Relaxed structures from a DFT study of Re on Ti's site in TiO2 (P42/mnm)

They can include metastable forms and reference structures, such as a clean host or a free molecule. Learned potentials proposed many of the starting structures, and made any amorphous part.

A periodic cell (O52ReTi25, charge +3), relaxed in r2SCAN with forces of up to 0.19 eV/Å left:
78
Lattice="9.1927 0 -2.9531 0 4.5963 -8.8593 4.5963 9.1927 0" pbc="T T T"
O 8.298 5.491 -10.441
Ti 6.797 6.976 -10.336
O 10.106 8.28 -10.34
O 8.314 10.078 -10.325
Ti 11.437 11.468 -10.288
O 10.096 12.891 -10.344
Ti 4.607 4.599 -8.869
O 1.356 5.95 -8.857
O 6.007 5.989 -8.865
O 10.585 5.986 -8.882
O 3.191 7.783 -8.864
O 7.807 7.78 -8.866
Ti 4.582 9.234 -8.864
O 6.002 10.583 -8.862
O 7.81 12.379 -8.864
O 12.405 12.4 -8.88
Ti 9.215 9.116 -8.848
O 10.602 10.585 -8.848
Ti 9.206 4.592 -8.745
O 5.494 12.898 -7.483
O 5.503 3.695 -7.375
O 3.7 5.495 -7.394
O 8.299 5.487 -7.386
Ti 6.877 6.9 -7.381
O 5.494 8.296 -7.389
O 10.102 8.283 -7.375
O 3.695 10.095 -7.388
O 8.313 10.078 -7.386
O 12.902 10.091 -7.374
Ti 6.997 11.423 -7.397
Ti 11.487 11.515 -7.365
Ti 2.361 6.925 -7.35
Ti 4.621 9.219 -5.959
O 3.183 3.203 -5.913
O 7.806 3.187 -5.889
Ti 4.588 4.613 -5.933
Ti 9.167 4.575 -5.852
O 5.993 5.996 -5.903
O 10.592 5.994 -5.905
O 3.201 7.795 -5.903
O 7.803 7.79 -5.909
Ti 9.215 9.177 -5.882
O 5.986 10.602 -5.922
O 10.609 10.585 -5.9
Ti 2.312 2.265 -4.451
Ti 6.794 2.372 -4.416
O 0.894 3.696 -4.433
O 5.477 3.71 -4.425
O 10.098 3.692 -4.423
O 3.69 5.506 -4.439
O 8.3 5.492 -4.421
Ti 2.299 6.893 -4.422
Ti 6.924 6.889 -4.437
Ti 11.438 6.869 -4.448
O 5.497 8.299 -4.429
O 10.093 8.294 -4.417
O 8.29 10.092 -4.437
O 8.295 0.888 -4.326
Ti 4.604 9.186 -3.065
O 3.192 3.203 -2.965
O 7.79 3.205 -2.951
Ti 4.575 4.683 -2.964
O 12.434 7.835 -2.953
O 1.391 1.386 -2.93
O 5.981 1.41 -2.949
Ti 9.214 4.548 -2.945
O 5.985 6.009 -2.948
O 10.601 6.004 -2.946
O 3.209 7.801 -2.932
O 7.785 7.8 -2.946
Ti 9.183 9.188 -2.941
O 3.696 0.897 -1.466
Ti 2.361 2.33 -1.529
O 5.478 3.711 -1.488
O 3.686 5.507 -1.471
Ti 6.988 6.811 -1.477
O 5.489 8.295 -1.375
Re 0.005 0.008 0.001

A periodic cell (O52ReTi25, charge +1, atomic moments summing to 2 μB), relaxed in r2SCAN with forces of up to 0.30 eV/Å left:
78
Lattice="9.1927 0 -2.9531 0 4.5963 -8.8593 4.5963 9.1927 0" pbc="T T T"
O 8.299 5.491 -10.343
Ti 6.848 6.932 -10.333
O 10.101 8.287 -10.339
O 8.303 10.09 -10.331
Ti 11.453 11.469 -10.303
O 10.095 12.888 -10.339
Re 0.002 4.596 -8.858
Ti 4.598 4.614 -8.858
O 1.383 5.976 -8.86
O 6.001 5.99 -8.858
O 10.589 5.999 -8.864
O 3.194 7.789 -8.863
O 7.803 7.785 -8.863
Ti 4.597 9.231 -8.855
Ti 9.193 9.155 -8.85
O 6.001 10.591 -8.864
O 10.597 10.586 -8.855
O 7.8 12.387 -8.862
O 12.389 12.4 -8.864
Ti 9.234 4.584 -8.807
O 5.496 3.699 -7.382
O 3.7 5.496 -7.384
O 8.299 5.493 -7.377
Ti 2.339 6.919 -7.366
Ti 6.9 6.886 -7.372
O 5.499 8.293 -7.392
O 10.101 8.29 -7.38
O 3.701 10.093 -7.386
O 8.298 10.078 -7.388
O 12.892 10.097 -7.394
Ti 6.929 11.497 -7.388
Ti 11.494 11.522 -7.387
O 0.928 3.667 -7.338
O 3.21 3.189 -5.899
O 7.789 3.207 -5.91
Ti 4.593 4.58 -5.903
Ti 9.16 4.589 -5.884
O 5.997 5.996 -5.905
O 10.589 5.998 -5.906
O 3.204 7.79 -5.906
O 7.797 7.792 -5.906
Ti 4.634 9.199 -5.928
Ti 9.203 9.209 -5.909
O 6.005 10.581 -5.902
O 10.584 10.599 -5.913
O 12.866 10.121 -4.473
Ti 2.301 2.267 -4.425
Ti 6.865 2.291 -4.424
O 0.902 3.691 -4.417
O 5.496 3.709 -4.424
O 10.093 3.696 -4.425
O 3.693 5.498 -4.432
O 8.295 5.496 -4.419
Ti 2.301 6.894 -4.429
Ti 6.894 6.903 -4.44
Ti 11.454 6.869 -4.445
O 5.494 8.295 -4.434
O 10.094 8.292 -4.427
O 8.298 10.089 -4.43
O 3.197 3.202 -2.957
Ti 4.601 4.633 -2.962
Ti 9.195 4.557 -2.956
O 7.792 7.798 -2.953
O 12.41 7.812 -2.952
Ti 4.562 9.205 -3.004
Ti 9.194 9.174 -2.953
O 1.405 1.388 -2.947
O 5.994 1.401 -2.949
O 7.792 3.197 -2.947
O 5.991 6.003 -2.949
O 10.599 6 -2.949
O 3.204 7.789 -2.948
O 3.698 0.901 -1.472
Ti 2.34 2.32 -1.507
O 5.491 3.699 -1.481
O 3.693 5.501 -1.473
Ti 6.945 6.855 -1.479
O 5.495 8.297 -1.468

A periodic cell (O52ReTi25, charge -1, atomic moments summing to 1.9 μB), relaxed in r2SCAN with forces of up to 0.26 eV/Å left:
78
Lattice="9.1927 0 -2.9531 0 4.5963 -8.8593 4.5963 9.1927 0" pbc="T T T"
O 8.219 5.566 -10.306
Ti 6.846 6.927 -10.338
O 10.104 8.28 -10.345
O 8.323 10.073 -10.339
Ti 11.46 11.455 -10.33
O 10.097 12.897 -10.34
Ti 9.197 4.598 -8.986
Ti 4.622 4.593 -8.856
O 1.412 6.003 -8.859
O 10.597 5.992 -8.868
O 3.205 7.796 -8.857
O 7.783 7.813 -8.851
Ti 9.209 9.149 -8.884
O 6.026 10.565 -8.858
O 10.592 10.589 -8.855
O 7.83 12.36 -8.859
O 12.393 12.396 -8.878
O 5.975 6.015 -8.846
Ti 4.618 9.218 -8.799
O 5.502 3.707 -7.379
O 3.696 5.486 -7.383
O 8.288 5.506 -7.385
Ti 2.321 6.908 -7.379
Ti 6.918 6.881 -7.373
O 5.494 8.294 -7.374
O 10.105 8.28 -7.381
O 3.697 10.096 -7.374
O 8.314 10.067 -7.386
O 12.89 10.105 -7.386
Ti 6.957 11.466 -7.378
Ti 11.539 11.483 -7.39
O 5.571 12.815 -7.362
Ti 9.181 4.597 -5.976
O 3.219 3.18 -5.887
O 7.781 3.218 -5.918
Ti 4.59 4.589 -5.908
O 5.993 5.996 -5.905
O 10.591 5.993 -5.911
O 3.202 7.794 -5.9
O 7.801 7.793 -5.906
Ti 9.209 9.2 -5.904
O 6.012 10.57 -5.893
O 10.576 10.609 -5.924
Ti 4.615 9.189 -5.837
O 8.223 0.972 -4.452
Ti 2.257 2.304 -4.423
Ti 6.839 2.32 -4.432
O 0.904 3.682 -4.427
O 5.481 3.721 -4.425
O 10.096 3.693 -4.438
O 3.689 5.507 -4.43
O 8.3 5.495 -4.437
Ti 2.301 6.894 -4.429
Ti 6.879 6.907 -4.439
Ti 11.473 6.88 -4.434
O 5.506 8.283 -4.424
O 10.098 8.302 -4.428
O 8.293 10.082 -4.432
Re 9.19 0.003 -2.951
O 5.962 1.429 -2.952
O 3.202 3.199 -2.956
O 7.767 3.224 -2.953
Ti 9.174 4.57 -3.013
O 6.01 5.975 -2.959
O 10.588 5.994 -2.955
O 7.818 7.775 -2.964
O 12.381 7.785 -2.953
Ti 9.17 9.194 -2.956
O 1.401 1.392 -2.933
Ti 4.585 4.638 -2.929
O 3.198 7.797 -2.944
Ti 4.595 9.192 -2.827
O 3.696 0.891 -1.472
Ti 2.332 2.332 -1.481
O 5.47 3.715 -1.472
O 3.69 5.508 -1.467
Ti 6.945 6.859 -1.474
O 5.573 8.223 -1.503

A periodic cell (O52ReTi25, charge -3), relaxed in r2SCAN with forces of up to 0.15 eV/Å left:
78
Lattice="9.1927 0 -2.9531 0 4.5963 -8.8593 4.5963 9.1927 0" pbc="T T T"
Re 9.2 4.612 -11.681
O 8.157 5.618 -10.304
Ti 6.834 6.951 -10.322
O 10.079 8.257 -10.349
O 8.322 10.082 -10.345
Ti 11.482 11.483 -10.319
O 10.116 12.918 -10.349
Ti 9.203 4.599 -9.063
O 1.404 6.015 -8.947
Ti 9.209 9.162 -8.891
O 6.04 10.562 -8.861
O 10.597 10.586 -8.862
O 7.854 12.358 -8.863
O 12.396 12.396 -8.869
Ti 4.64 4.574 -8.85
O 5.956 6.033 -8.824
O 10.591 5.99 -8.816
O 3.219 7.82 -8.813
O 7.775 7.833 -8.833
Ti 4.606 9.207 -8.808
O 5.516 3.711 -7.372
O 3.665 5.461 -7.389
O 8.276 5.509 -7.394
Ti 2.239 6.813 -7.368
Ti 6.934 6.864 -7.365
O 5.499 8.311 -7.359
O 10.12 8.288 -7.381
O 3.719 10.118 -7.361
O 8.34 10.059 -7.377
O 12.897 10.099 -7.364
Ti 11.56 11.472 -7.374
O 5.634 12.769 -7.368
Ti 6.954 11.425 -7.34
Ti 9.214 4.616 -5.997
O 3.238 3.176 -5.872
O 7.799 3.206 -5.917
Ti 4.582 4.565 -5.897
O 5.983 6.011 -5.896
O 10.589 6.002 -5.923
O 3.208 7.8 -5.92
O 7.805 7.797 -5.891
Ti 4.6 9.157 -5.867
Ti 9.215 9.191 -5.899
O 6.027 10.559 -5.872
O 10.596 10.6 -5.92
O 8.246 0.944 -4.408
Ti 2.245 2.312 -4.388
Ti 6.867 2.317 -4.415
O 0.903 3.68 -4.44
O 5.497 3.73 -4.429
O 10.106 3.726 -4.445
O 3.698 5.517 -4.436
O 8.297 5.506 -4.442
Ti 2.337 6.938 -4.407
Ti 6.867 6.908 -4.42
Ti 11.463 6.901 -4.403
O 5.498 8.291 -4.4
O 10.098 8.307 -4.409
O 8.299 10.086 -4.436
O 5.951 1.445 -2.957
O 3.212 3.218 -2.974
O 7.765 3.236 -2.958
Ti 9.172 4.599 -3.013
O 6.002 5.995 -2.95
O 7.808 7.799 -2.955
O 12.402 7.797 -2.972
O 1.406 1.397 -2.928
Ti 4.576 4.651 -2.929
O 10.591 5.988 -2.93
O 3.21 7.806 -2.928
Ti 9.146 9.235 -2.947
Ti 4.625 9.217 -2.817
O 3.708 0.905 -1.453
O 5.451 3.73 -1.47
O 3.683 5.504 -1.46
O 5.546 8.251 -1.457
Ti 2.363 2.382 -1.422
Ti 6.931 6.896 -1.44

A periodic cell (O52ReTi25, charge -2, atomic moments summing to 1 μB), relaxed in r2SCAN with forces of up to 0.34 eV/Å left:
78
Lattice="9.1927 0 -2.9531 0 4.5963 -8.8593 4.5963 9.1927 0" pbc="T T T"
O 8.22 5.574 -10.307
Ti 6.85 6.928 -10.335
O 10.104 8.276 -10.345
O 8.333 10.074 -10.342
Ti 11.458 11.449 -10.328
O 10.1 12.897 -10.337
Ti 9.2 4.594 -8.99
Re 0.004 4.598 -8.85
Ti 4.63 4.598 -8.852
O 1.423 6.009 -8.875
O 10.602 5.992 -8.861
O 7.787 7.819 -8.852
Ti 9.213 9.157 -8.89
O 6.037 10.568 -8.857
O 7.835 12.366 -8.861
O 12.399 12.399 -8.889
O 5.975 6.018 -8.844
O 3.209 7.803 -8.843
Ti 4.626 9.218 -8.795
O 10.598 10.588 -8.848
O 5.507 3.713 -7.378
O 3.69 5.482 -7.384
O 8.29 5.506 -7.385
Ti 2.303 6.889 -7.376
Ti 6.927 6.889 -7.372
O 5.498 8.305 -7.371
O 10.111 8.282 -7.382
O 3.703 10.103 -7.373
O 8.325 10.067 -7.386
O 12.899 10.114 -7.381
Ti 6.961 11.468 -7.374
Ti 11.549 11.499 -7.386
O 5.585 12.818 -7.364
Ti 9.194 4.604 -5.985
O 3.224 3.183 -5.878
O 7.788 3.218 -5.913
Ti 4.592 4.59 -5.899
O 5.995 6 -5.906
O 10.599 5.996 -5.917
O 3.207 7.802 -5.907
O 7.806 7.798 -5.902
Ti 9.213 9.2 -5.912
O 6.018 10.574 -5.896
O 10.582 10.608 -5.93
Ti 4.611 9.188 -5.833
O 8.225 0.969 -4.446
Ti 2.258 2.296 -4.421
Ti 6.841 2.317 -4.435
O 0.905 3.677 -4.428
O 5.483 3.727 -4.425
O 10.106 3.699 -4.438
O 3.696 5.516 -4.431
O 8.307 5.494 -4.439
Ti 2.32 6.91 -4.43
Ti 6.876 6.904 -4.435
Ti 11.477 6.884 -4.436
O 5.51 8.289 -4.422
O 10.107 8.306 -4.427
O 8.297 10.081 -4.432
O 5.967 1.429 -2.951
O 3.205 3.207 -2.964
O 7.768 3.228 -2.957
Ti 9.169 4.571 -3.019
O 6.012 5.979 -2.957
O 10.596 5.994 -2.958
O 7.825 7.781 -2.964
Ti 9.172 9.196 -2.958
O 1.407 1.395 -2.918
Ti 4.59 4.64 -2.924
O 3.203 7.803 -2.941
O 12.377 7.784 -2.948
Ti 4.608 9.204 -2.826
O 3.707 0.9 -1.472
Ti 2.35 2.351 -1.474
O 5.466 3.721 -1.471
O 3.692 5.512 -1.467
Ti 6.949 6.871 -1.472
O 5.574 8.225 -1.502

A periodic cell (O52ReTi25, atomic moments summing to 2.9 μB), relaxed in r2SCAN with forces of up to 0.33 eV/Å left:
78
Lattice="9.1927 0 -2.9531 0 4.5963 -8.8593 4.5963 9.1927 0" pbc="T T T"
O 8.268 5.519 -10.285
Ti 6.879 6.894 -10.336
O 10.097 8.293 -10.333
O 8.3 10.086 -10.336
Ti 11.461 11.47 -10.33
O 10.09 12.888 -10.333
Re 0.002 4.596 -8.858
Ti 4.61 4.604 -8.858
O 1.415 6.011 -8.862
O 10.595 5.997 -8.86
O 3.203 7.796 -8.859
O 7.792 7.801 -8.852
Ti 4.607 9.214 -8.863
Ti 9.192 9.172 -8.864
O 5.999 10.593 -8.86
O 10.59 10.589 -8.852
O 7.798 12.387 -8.861
O 12.391 12.39 -8.864
Ti 9.191 4.599 -8.826
O 5.985 6 -8.849
O 5.498 3.699 -7.384
O 3.699 5.494 -7.38
O 8.294 5.496 -7.374
Ti 2.323 6.896 -7.375
Ti 6.902 6.902 -7.375
O 5.498 8.297 -7.386
O 10.095 8.29 -7.381
O 3.697 10.09 -7.382
O 8.296 10.085 -7.381
O 12.893 10.095 -7.39
Ti 6.915 11.493 -7.381
Ti 11.503 11.502 -7.389
O 0.928 3.674 -7.333
O 3.21 3.191 -5.896
O 7.792 3.203 -5.913
Ti 4.59 4.583 -5.902
Ti 9.192 4.585 -5.89
O 5.997 5.996 -5.905
O 10.592 5.993 -5.909
O 3.201 7.795 -5.903
O 7.797 7.792 -5.907
Ti 4.602 9.203 -5.922
Ti 9.204 9.205 -5.909
O 6.002 10.585 -5.898
O 10.584 10.597 -5.916
O 12.865 10.114 -4.477
Ti 2.291 2.286 -4.423
Ti 6.879 2.295 -4.431
O 0.901 3.693 -4.421
O 5.498 3.703 -4.431
O 10.097 3.699 -4.429
O 3.698 5.499 -4.431
O 8.295 5.491 -4.426
Ti 2.3 6.894 -4.429
Ti 6.892 6.886 -4.437
Ti 11.471 6.892 -4.437
O 5.5 8.292 -4.437
O 10.095 8.294 -4.431
O 8.296 10.089 -4.428
O 5.995 1.401 -2.951
O 3.204 3.199 -2.96
O 7.794 3.195 -2.951
O 6.001 5.987 -2.96
O 10.59 5.992 -2.953
O 3.199 7.791 -2.952
O 7.808 7.788 -2.962
Ti 4.603 9.189 -2.984
Ti 9.184 9.184 -2.954
O 1.403 1.399 -2.948
Ti 4.601 4.616 -2.948
Ti 9.186 4.575 -2.948
O 12.378 7.777 -2.95
O 3.704 0.9 -1.479
Ti 2.333 2.318 -1.481
O 5.494 3.702 -1.475
O 3.697 5.495 -1.479
Ti 6.914 6.895 -1.476
O 5.525 8.27 -1.526

A periodic cell (O52ReTi25, charge +2, atomic moments summing to 1 μB), relaxed in r2SCAN with forces of up to 0.12 eV/Å left:
78
Lattice="9.1927 0 -2.9531 0 4.5963 -8.8593 4.5963 9.1927 0" pbc="T T T"
O 8.288 5.496 -10.355
Ti 6.845 6.937 -10.334
O 10.102 8.278 -10.34
O 8.312 10.086 -10.33
Ti 11.44 11.455 -10.277
O 10.102 12.892 -10.343
Re 0.003 4.599 -8.859
Ti 4.603 4.604 -8.864
O 1.335 5.926 -8.854
O 6 5.992 -8.86
O 10.59 5.992 -8.87
O 3.184 7.777 -8.862
O 7.798 7.787 -8.862
Ti 4.591 9.226 -8.873
O 5.999 10.588 -8.861
O 10.596 10.588 -8.852
O 7.806 12.386 -8.864
O 12.394 12.394 -8.869
Ti 9.202 4.606 -8.791
Ti 9.184 9.137 -8.847
O 0.902 3.691 -7.4
O 5.501 3.697 -7.377
O 3.692 5.495 -7.391
O 8.296 5.491 -7.373
Ti 6.874 6.89 -7.376
O 5.492 8.294 -7.389
O 10.1 8.285 -7.38
O 3.695 10.1 -7.391
O 8.304 10.082 -7.386
O 12.898 10.094 -7.386
Ti 6.957 11.474 -7.4
Ti 11.504 11.511 -7.367
Ti 2.363 6.933 -7.34
O 3.193 3.199 -5.909
O 7.799 3.191 -5.893
Ti 4.595 4.596 -5.916
Ti 9.162 4.568 -5.871
O 5.993 5.996 -5.903
O 10.591 5.992 -5.903
O 3.203 7.797 -5.906
O 7.8 7.792 -5.909
Ti 4.63 9.223 -5.941
Ti 9.204 9.194 -5.897
O 5.994 10.596 -5.918
O 10.599 10.589 -5.903
Ti 11.435 6.859 -4.462
Ti 2.292 2.275 -4.448
Ti 6.838 2.316 -4.412
O 0.896 3.695 -4.426
O 5.488 3.705 -4.426
O 10.098 3.687 -4.42
O 3.693 5.502 -4.432
O 8.301 5.494 -4.422
Ti 2.3 6.894 -4.424
Ti 6.923 6.9 -4.44
O 5.498 8.297 -4.439
O 10.1 8.293 -4.42
O 8.292 10.091 -4.434
O 12.889 10.095 -4.412
O 3.198 3.2 -2.96
O 7.794 3.2 -2.951
Ti 4.609 4.655 -2.965
O 5.995 6 -2.951
O 7.793 7.796 -2.951
O 12.457 7.859 -2.958
Ti 4.598 9.183 -3.021
O 1.399 1.394 -2.942
O 5.986 1.402 -2.948
Ti 9.204 4.559 -2.938
O 10.609 6.01 -2.949
O 3.203 7.797 -2.943
Ti 9.188 9.184 -2.947
O 3.691 0.896 -1.468
Ti 2.356 2.339 -1.536
O 5.481 3.701 -1.482
O 3.692 5.51 -1.472
Ti 6.945 6.849 -1.479
O 5.502 8.289 -1.457

A periodic cell (O128ReTi63, charge +3), relaxed in r2SCAN:
192
Lattice="-9.1927 -9.1927 0 9.1927 -9.1927 0 0 -9.1927 11.8124" pbc="T T T"
Re 0.003 -18.38 0
O -1.407 -15.185 0
Ti 0.003 -13.795 0.001
O -3.206 -12.399 0
O 1.4 -12.392 0
O -5.992 -10.599 0
O -1.399 -10.592 0.001
O 3.2 -10.592 0
Ti 0 -9.192 0
Ti 4.595 -9.195 0.001
O -7.846 -7.845 -0.001
O -3.198 -7.792 -0.001
O 5.993 -7.785 -0.001
O -6.007 -6.007 0
O -1.399 -5.993 -0.001
O 3.207 -5.985 -0.001
Ti -4.594 -4.595 -0.001
Ti 4.595 -4.594 -0.001
O 1.408 -3.199 -0.001
O -1.346 -1.347 -0.001
O -0.891 -17.494 1.373
O -8.303 -10.083 1.375
Ti 2.341 -16.051 1.523
Ti -2.37 -16.016 1.476
O -3.704 -14.681 1.479
O 0.904 -14.703 1.469
O -5.489 -12.896 1.479
O -0.901 -12.893 1.477
O 3.701 -12.891 1.474
Ti -6.822 -11.558 1.474
Ti -2.297 -11.492 1.472
Ti 2.3 -11.494 1.473
Ti 6.861 -11.522 1.522
O -3.7 -10.094 1.476
O 0.9 -10.092 1.472
O 5.511 -10.095 1.469
O -5.51 -8.289 1.468
O -0.898 -8.293 1.473
O 3.701 -8.29 1.477
Ti -2.298 -6.891 1.473
Ti 2.297 -6.892 1.467
O -3.698 -5.492 1.473
O 0.902 -5.491 1.476
O -0.902 -3.682 1.468
O -3.179 -16.993 2.94
O 1.381 -17.005 2.925
O -1.391 -15.206 2.941
Ti 4.6 -13.785 2.935
O -7.801 -12.37 2.942
O -6.015 -10.584 2.941
O -1.399 -10.592 2.949
O 7.815 -10.571 2.926
Ti -4.595 -9.19 2.95
Ti 0.002 -9.193 2.917
O 1.4 -7.792 2.948
O 3.204 -5.988 2.95
Ti -0.002 -4.593 2.949
O 3.196 -15.191 2.957
Ti -4.598 -13.789 3.004
Ti 0.005 -13.79 2.95
O -3.206 -12.397 2.95
O 1.403 -12.394 2.951
O 6.001 -12.385 2.957
O 3.202 -10.594 2.951
Ti 4.596 -9.196 2.952
O -3.201 -7.791 2.95
O -1.4 -5.991 2.951
Ti 0.003 -18.383 3.08
O 0.896 -19.279 4.429
O -0.895 -17.488 4.428
O 3.688 -17.486 4.428
Ti -2.309 -16.074 4.429
O -3.698 -14.687 4.435
O 0.9 -14.697 4.429
O 5.495 -14.685 4.42
O -5.497 -12.889 4.435
O -0.903 -12.895 4.424
O 3.702 -12.892 4.421
O 8.294 -12.88 4.429
Ti -6.883 -11.503 4.431
Ti -2.305 -11.498 4.408
Ti 2.305 -11.496 4.426
O -3.703 -10.096 4.423
O 0.901 -10.093 4.42
O 5.506 -10.091 4.429
O -0.899 -8.293 4.419
O 3.702 -8.289 4.424
Ti -2.302 -6.89 4.425
Ti 2.303 -6.887 4.407
O 0.904 -5.49 4.424
Ti 2.282 -16.106 4.464
Ti 6.917 -11.471 4.463
Ti -0.001 -9.195 5.825
O 1.398 -21.577 5.905
O -1.391 -19.778 5.916
O 3.194 -19.783 5.905
O -3.193 -16.986 5.904
O 1.395 -16.991 5.916
O -5.998 -15.19 5.914
O -1.398 -15.192 5.904
O 3.197 -15.189 5.897
Ti -4.598 -13.79 5.944
Ti 0.001 -13.789 5.906
Ti 4.6 -13.788 5.867
O -3.196 -12.387 5.914
O 1.4 -12.385 5.907
O 6 -12.387 5.897
O -1.394 -10.586 5.895
O 3.194 -10.592 5.908
Ti -4.596 -9.192 5.905
Ti 4.597 -9.192 5.905
O -3.192 -7.794 5.906
O 1.392 -7.799 5.895
O -1.397 -6 5.907
Ti 0.001 -4.596 5.905
Ti -0.001 -18.381 5.986
Ti -6.916 -16.107 7.347
Ti -2.281 -11.47 7.35
O -0.903 -22.087 7.388
Ti -2.302 -20.69 7.404
Ti 2.303 -20.686 7.387
O -3.701 -19.288 7.388
O 0.9 -19.284 7.392
O -5.505 -17.486 7.382
O -0.9 -17.484 7.392
O 3.704 -17.481 7.388
Ti -2.304 -16.081 7.385
Ti 2.307 -16.079 7.404
Ti 6.886 -16.076 7.38
O -8.293 -14.697 7.383
O -3.699 -14.684 7.391
O 0.905 -14.682 7.387
O 5.498 -14.688 7.377
O -5.493 -12.892 7.391
O -0.899 -12.88 7.382
O 3.699 -12.89 7.377
Ti 2.313 -11.504 7.382
O -3.687 -10.09 7.383
O 0.897 -10.089 7.382
O -0.894 -8.298 7.383
Ti 0.004 -9.196 8.731
Ti 4.6 -13.788 8.807
Ti 0.003 -22.983 8.862
O -3.203 -21.589 8.861
O 1.402 -21.586 8.861
O -1.399 -19.785 8.863
O 3.202 -19.786 8.861
Ti -4.595 -18.381 8.859
Ti -0.001 -18.385 8.894
Ti 4.596 -18.387 8.861
O -7.812 -17.005 8.886
O -3.201 -16.983 8.86
O 1.4 -16.985 8.863
O 6.015 -16.993 8.87
O -5.999 -15.191 8.853
O -1.401 -15.183 8.86
O 3.207 -15.18 8.861
O 7.802 -15.207 8.87
Ti -4.594 -13.785 8.876
Ti -0.005 -13.787 8.861
O -3.193 -12.384 8.856
O 1.392 -12.371 8.87
O -1.378 -10.572 8.885
O 3.179 -10.584 8.871
O 0.904 -23.895 10.343
O -0.901 -22.086 10.335
O 3.7 -22.084 10.338
Ti -2.296 -20.685 10.344
Ti 2.299 -20.686 10.339
O -3.7 -19.286 10.334
O 0.9 -19.284 10.339
O 5.511 -19.286 10.343
O -5.51 -17.481 10.343
O -0.899 -17.485 10.339
O 3.702 -17.483 10.335
Ti -2.299 -16.084 10.339
Ti 2.298 -16.085 10.341
Ti -6.854 -16.048 10.285
Ti 6.822 -16.016 10.337
O -3.699 -14.685 10.337
O 0.902 -14.684 10.334
O 5.489 -14.681 10.333
O -0.902 -12.874 10.342
O 3.704 -12.896 10.332
Ti 2.368 -11.56 10.335
Ti -2.334 -11.52 10.293
O 8.303 -17.494 10.437
O 0.891 -10.083 10.437
Ti -4.595 -18.381 11.81
O 1.4 -16.985 11.811
Ti -0.003 -13.782 11.81
O -3.184 -12.376 11.811
